First-principles data

According to BLYP, cubic NbN (niobium(III) nitride) in Fm-3m has a Poisson's ratio (Hill average) of 0.331, a longitudinal speed of sound in a polycrystal of 7.280 km/s, a transverse speed of sound in a polycrystal of 3.663 km/s and an elastic Debye temperature of 544.9 K. Experimentally, NbN (Fm-3m) has a Poisson's ratio of 0.26 (sound velocity) and a Debye temperature of 363 K (calorimetric, heat capacity). Experimentally, NbN (hexagonal epsilon-NbN, P63/mmc) has a longitudinal speed of sound of 8.77 km/s (ceramic, 300 K, ultrasonic interferometry) and a transverse speed of sound of 4.91 km/s (ceramic, 300 K, ultrasonic interferometry). According to DFT-PBE, monoclinic PtCo3GeSi3 in Pm (+2.4% biaxial strain in the (001) plane) has a density of states at the Fermi level of 0.409 states/eV per atom, an energy relative to the unstrained cell of 13.20 meV/atom and a mean in-plane stress, positive in tension of 6.385 GPa. According to PET-OMat-S (machine-learned potential), tetragonal V3C2F in P-4m2 (+2.4% biaxial strain in the (001) plane, other dimensions held) has an energy relative to the unstrained cell of 537.4 meV/atom and a mean in-plane stress, positive in tension of 7.195 GPa. At the DFT-r2SCAN level, Y2ScInN4 in Cccm shows a density of 6.096 g/cm³, a mean distance to the nearest neighbour of 2.343 Å, a lattice constant a of 6.735 Å, a lattice constant b of 9.450 Å and a lattice constant c of 6.739 Å.